DFT results

With CHGNet 0.3.0 (machine-learned potential), we obtain for ordered EuS0.5Te0.5 [P4/mmm] (remark: without LO-TO splitting) a highest zone-center phonon of 147 cm⁻¹.
With DFT-PBE, we obtain for ZrSc2N2S2 [P-6m2] (remark: without LO-TO splitting) a highest zone-center phonon of 668 cm⁻¹.
Calculations on rocksalt lanthanum monoselenide [Fm-3m] with DFT-PBE (remark: without LO-TO splitting) yield a highest zone-center phonon of 176 cm⁻¹.
With MACE-MPA-0 (machine-learned potential), we obtain for a sheet of TiSnS4 (-3% biaxial strain in its plane) (remark: without LO-TO splitting) a highest zone-center phonon of 316 cm⁻¹.
With GFN1-xTB (tight binding), we obtain for niobium disulfide [P-3m1] (+3% biaxial strain in the (0001) plane, other dimensions held) (remark: without LO-TO splitting) a highest zone-center phonon of 327 cm⁻¹. In the lab, unstrained NbS2 (3-layer polytype, R3m) shows a highest zone-centre phonon of 450 cm⁻¹ (Raman spectroscopy).
With MACE-MPA-0 (machine-learned potential), we obtain for the lithium gold phosphide Li2AuP [P6_3/mmc] (+2.4% biaxial strain in the (0001) plane, other dimensions held) (remark: without LO-TO splitting) a highest zone-center phonon of 387 cm⁻¹.
With SevenNet-0 (machine-learned potential), we obtain for Ba2OBr2 [Cmmm] (remark: without LO-TO splitting) a highest zone-center phonon of 339 cm⁻¹.
With PET-OMat-S (machine-learned potential), we obtain for ordered Al0.4Sc0.4In0.2N [C2/m] (remark: without LO-TO splitting) a highest zone-center phonon of 654 cm⁻¹.
Calculations on ordered Ge0.75Si0.25 [R-3m] (+1.5% biaxial strain in the (0001) plane, other dimensions held) with DFT-PBE (remark: without LO-TO splitting) yield a highest zone-center phonon of 442 cm⁻¹.
Calculations on zirconium silicate [F-43m] (-0.5% biaxial strain in the (110) plane) with DFT (LDA) (remark: without LO-TO splitting) yield a highest zone-center phonon of 1067 cm⁻¹. Experimentally, unstrained ZrSiO4 (zircon, tetragonal, I41/amd) has a highest zone-centre phonon of 1008 cm⁻¹ (Raman spectroscopy).
Calculations on Li3Cd intermetallic [Fm-3m] with PW91 (remark: without LO-TO splitting) yield a highest zone-center phonon of 340 cm⁻¹.
With PET-OMAD-S (machine-learned potential), we obtain for the sodium tin lead iodide Na2SnPbI6 [P4/mmm] (at 3 GPa) (remark: without LO-TO splitting) a highest zone-center phonon of 157 cm⁻¹.